Computed values

With PBEsol, we obtain for Li2VMoO4 [P-1] a calculated energy band gap of 0.00 eV.

Calculations on the Sn2GeSeTe2 (11-20) surface [P3m1] (film thickness 8.5 Å) with HSE06@PBE yield a calculated energy band gap of 0.89 eV.

With LDA, we obtain for the BaCuNiAs2 (100) surface [I-4m2] (film thickness 4.2 Å) a calculated energy band gap of 0.00 eV.

With r2SCAN, we obtain for the TaVO5 (100) surface [Pmn2_1] (film thickness 9.4 Å) a calculated energy band gap of 1.94 eV.

Calculations on the antifluorite Na2O (111) surface (film thickness 16.0 Å) with PBE yield a calculated energy band gap of 1.74 eV.

With PBE0@PBE, we obtain for a sheet of Al2GaSe2S a calculated energy band gap of 3.52 eV.

Calculations on Fe2SbAsS2 [P-1] with revPBE yield a calculated energy band gap of 0.59 eV.

With HSE06@PBE, we obtain for γ-Ge3N4 [Fd-3m] a calculated energy band gap of 3.09 eV.

Calculations on the ZrFePdSi2 (100) surface [I-4m2] (film thickness 3.9 Å) with PBE+rVV10L (remark: doubtful) yield a calculated energy band gap of 0.00 eV.

Experiment gives bulk LiGaO2 (Pna21) a band gap of 5.2 eV. With PBE, we obtain for the alpha-LiGaO2 (11-20) surface [R-3m] (film thickness 8.7 Å) a calculated energy band gap of 2.64 eV.

With PBE+D3, we obtain for LiBaB3S6 [Cc] a calculated energy band gap of 2.85 eV.

With PBE+D3, we obtain for Rb4HCl3 [P4/mmm] a calculated energy band gap of 3.28 eV.

As measured, LiO (P63/mmc) has an optical gap of 3.0 eV (powder, 295 K, UV/Vis diffuse reflectance). With HSE06@PBE, we obtain for hexagonal LiO [P6_3/mmc] a calculated energy band gap of 4.22 eV.

Calculations on a two-dimensional crystal of Hf2ZrS4Se2 [C2/m] (layer count 2) with vdW-DF-cx yield a calculated energy band gap of 0.82 eV.

Calculations on the CdHg2Te3 (010) surface [Imm2] (film thickness 13.8 Å) with AM05 yield a calculated energy band gap of 0.85 eV.

In experiments on bulk Mg (P63/mmc), the band gap is 0 eV (a metal, no gap). Calculations on the hcp Mg (10-10) surface (film thickness 22.0 Å) with PBE+D3(BJ) yield a calculated energy band gap of 0.00 eV.

Calculations on SnCSi [P3m1] with HSE06 yield a calculated energy band gap of 0.45 eV.

Calculations on the Al2NP (11-20) surface [P3m1] (film thickness 7.0 Å) with PBE yield a calculated energy band gap of 1.53 eV.

Calculations on the tetragonal MgH2 (001) surface (film thickness 13.5 Å) with HSE06 yield a calculated energy band gap of 4.42 eV.

Experimentally, bulk GaN (P63mc) has a band gap of 3.3 eV (0 K, direct). With HSE06@PBE, we obtain for the wurtzite GaN (10-10) surface [P6_3mc] (film thickness 11.0 Å) a calculated energy band gap of 2.83 eV.

Calculations on a two-dimensional crystal of ordered GeS0.25Se0.25Te0.5 [Pm] (layer count 2) with HSE06@PBE yield a calculated energy band gap of 0.70 eV.

As measured, bulk MgO (magnesia, Fm-3m) has a band gap of 7.8 eV. With HSE06@PBE, we obtain for the rocksalt MgO (001) surface (film thickness 4.2 Å) a calculated energy band gap of 4.98 eV.

When Mg0.5Zn0.5O (alloy, P63mc) is measured, the band gap is 4.5 eV (film). With HSE06@PBE, we obtain for the ordered Mg0.5Zn0.5O (10-10) surface [R-3m] (film thickness 5.2 Å) a calculated energy band gap of 2.29 eV.

Calculations on the SrSbBr (100) surface [Fdd2] (film thickness 3.7 Å) with PBEsol (remark: doubtful: the cells may differ in a second way, such as a distortion that only some of them made, so their differences needn't come from the stated change) yield a calculated energy band gap of 1.53 eV.